Simulation summary

HSE06 predicts that ScInGaN3 (space group P3m1) has a theoretical band gap of 2.87 eV.

HSE06 gives ordered Ga0.5Al0.5As (space group C222) (+3% isotropic strain within the (010) plane) a theoretical band gap of 1.29 eV.

PBE0 gives GeSi2O6 (space group C222) a theoretical band gap of 7.41 eV.

In the lab, unstrained AgNbO3 (perovskite) shows a band gap of 2.8 eV. r2SCAN gives AgNbO3 (space group R-3) (with the lattice vectors of NaNbO3) a theoretical band gap of 2.54 eV.

LDA predicts that AlIn3O6 (space group R3) has a theoretical band gap of 1.91 eV.

Experimentally, AgInTe2 (chalcopyrite, I-42d) has a band gap of 0.97 eV (300 K). HSEsol predicts that AgInTe2 (space group R-3m) has a theoretical band gap of 0.00 eV.

In the lab, unstrained BaTiO3 (P4mm) shows a band gap of 3.3 eV. r²SCANh gives rhombohedral BaTiO3 (space group R3m) (-0.8% uniaxial strain along [0001]) a theoretical band gap of 3.45 eV.

HSEsol gives Hf3SnO8 (space group Amm2) a theoretical band gap of 4.29 eV.

LDA predicts that HgZnAsBr (space group R3m) has a theoretical band gap of 0.00 eV.

Measurements on CdS (F-43m) find a band gap of 2.4 eV (zincblende, 300 K, direct). HSE06 predicts that zinc-blende CdS (space group F-43m) has a theoretical band gap of 2.14 eV.

Experiment gives unstrained Ta2O5 (phase not stated) a band gap of 4.0 eV (approximate). HSE06@PBE gives Ta2O5 (space group Cmmm) ([100] axis strained uniaxially by -3%) a theoretical band gap of 4.05 eV.

HSE06 gives ScInAl2As4 (space group P3m1) (+1.5% isotropic strain within the (0001) plane) a theoretical band gap of 1.48 eV.

vdW-DF2 gives MgCoO2 (space group P3m1) (remark: not the ground state) a theoretical band gap of 0.00 eV.

r2SCAN gives NaCoO2 (space group C2/m) (on the lattice of NaFeO2) a theoretical band gap of 1.48 eV.

In the lab, unstrained TiO2 (tetragonal) shows a band gap of 3.05 eV. PBEsol0 predicts that TiO2 (space group P3221) (+0.75% isotropic strain within the (0001) plane) has a theoretical band gap of 5.76 eV.

In experiments on CuAlCl4 (P-42c) at ambient pressure, the optical gap is 4.3 eV (powder, diffuse reflectance edge). PBEsol gives CuAlCl4 (space group Cmmm) (under 6 GPa pressure) a theoretical band gap of 1.54 eV.